Calculations on ZnGe2O2N2 (space group R-3m, rhombohedral) with HSE06+D3 yield a calculated bandgap energy of 3.83 eV.
Calculations on MgIn2P12N22 (space group C2/m, monoclinic) with HSE06 yield a calculated bandgap energy of 4.23 eV.
With HSE06, we obtain for LaAsF (space group Cmce) a calculated bandgap energy of 0.45 eV.
Calculations on GdTaO3 (space group Amm2) with HSE06 yield a calculated bandgap energy of 2.40 eV.
With HSE06, we obtain for HgIn2Se4 (space group Fd-3m) a calculated bandgap energy of 0.38 eV. In the lab, HgIn2Se4 (I-4) shows a band gap of 1.45 eV.
With HSE06, we obtain for ZrNiGe (space group Pnma, orthorhombic) a calculated bandgap energy of 0.00 eV.
With HSE06, we obtain for AlNOF4 (space group P4bm) a calculated bandgap energy of 4.02 eV.
Calculations on Ca2Ge3O8 (space group C2/m, monoclinic) with r²SCAN yield a calculated bandgap energy of 3.89 eV.
Calculations on PdSeS (space group P212121, orthorhombic) with an optimally tuned hybrid with spin-orbit coupling yield a calculated bandgap energy of 0.60 eV. Experiment gives PdSeS (alloy, Pbca) a band gap of 0.65 eV.
With HSE06, we obtain for PbSnGe2Te4 (space group Cm) a calculated bandgap energy of 0.84 eV.
With r2SCANh, we obtain for wurtzite LiF (space group P63mc) a calculated bandgap energy of 9.68 eV. In the lab, LiF (Fm-3m) shows a band gap of 13.6 eV (direct).
With HSE06, we obtain for MgZnS2 (space group P-4m2, tetragonal) a calculated bandgap energy of 3.81 eV.